With DFT-r2SCAN, we obtain for Li3TaO4 (P2/c, No. 13) a shear modulus of 62 GPa and a Young's modulus of 154 GPa.
With DFT-PBE, we obtain for orthorhombic RuB2 a shear modulus of 171 GPa and a Young's modulus of 428 GPa. When RuB2 (Pmmn) is measured, the Young's modulus is 366 GPa (polycrystal, nanoindentation).
Calculations on Na5TbW4O16 (I4_1/a, No. 88) with r2SCAN+rVV10 yield a shear modulus of 23 GPa and a Young's modulus of 62 GPa.
With DFT-r2SCAN, we obtain for Li3RhZn2 (P4/mmm, No. 123) (no spin) a shear modulus of 24 GPa and a Young's modulus of 58 GPa.
Calculations on Lu2MgS4 (Fd-3m, No. 227) with DFT-PBE yield a shear modulus of 26.3 GPa and a Young's modulus of 69 GPa.
With DFT-r2SCAN, we obtain for RbAu2 (P6/mmm, No. 191) a shear modulus of 12 GPa and a Young's modulus of 33 GPa.
Calculations on ZrIrSi (Pnma) with DFT-r2SCAN yield a shear modulus of 120 GPa and a Young's modulus of 303 GPa.
With DFT-PBE, we obtain for LaNi2Si2 (I4/mmm) a shear modulus of 61.2 GPa and a Young's modulus of 157 GPa.
With DFT-r2SCAN, we obtain for Mn2IrAu2 (I4/mmm, No. 139) a shear modulus of 60 GPa and a Young's modulus of 159 GPa.
Calculations on NaMgF3 (Pnma) with DFT-r2SCAN yield a shear modulus of 46.8 GPa and a Young's modulus of 117 GPa. Experiment gives NaMgF3 (Pnma) a shear modulus of 46.7 GPa (orthorhombic perovskite, single crystal, 298 K, isotropic average).
Calculations on TbMg6 (R-3m, No. 166) (no spin) with DFT-PBE yield a shear modulus of 15 GPa and a Young's modulus of 40 GPa.
Calculations on HfAuCd (P-62m, No. 189) with DFT-r2SCAN yield a shear modulus of 44 GPa and a Young's modulus of 119 GPa.
With DFT-r2SCAN, we obtain for W2Re3Co3B4 (Pm) (no spin) a shear modulus of 161 GPa and a Young's modulus of 420 GPa.
With DFT-r2SCAN, we obtain for V3IrC (Pm-3m) a shear modulus of 58 GPa and a Young's modulus of 162 GPa.
Calculations on delta-U2Ti with DFT-r2SCAN yield a shear modulus of 138 GPa and a Young's modulus of 311 GPa.
With DFT-r2SCAN, we obtain for orthorhombic InVO4 a shear modulus of 45 GPa and a Young's modulus of 116 GPa.
With DFT-r2SCAN, we obtain for Sc4Os7As6 (Im-3m, No. 229) a shear modulus of 114 GPa and a Young's modulus of 288 GPa.
With DFT-r2SCAN, we obtain for U2Ta (P6/mmm, No. 191) a shear modulus of 128 GPa and a Young's modulus of 305 GPa.
With DFT-r2SCAN, we obtain for GdRh2Si2 (I4/mmm, No. 139) a shear modulus of 99 GPa and a Young's modulus of 248 GPa.
Calculations on PbMgGe2O6 (R-3) with r2SCAN+rVV10 yield a shear modulus of 45 GPa and a Young's modulus of 110 GPa.
Calculations on Mg2Ru3IrSi2 (P-4m2) with DFT-r2SCAN yield a shear modulus of 101 GPa and a Young's modulus of 262 GPa.
With r2SCAN+rVV10, we obtain for KNa3TeO5 (C2/m, No. 12) a shear modulus of 24 GPa and a Young's modulus of 63 GPa.
With DFT-r2SCAN, we obtain for V2Be3Ge (P63/mmc) (no spin) a shear modulus of 152 GPa and a Young's modulus of 354 GPa.
With DFT-r2SCAN, we obtain for YbAuSb (F-43m, No. 216) a shear modulus of 26 GPa and a Young's modulus of 69 GPa.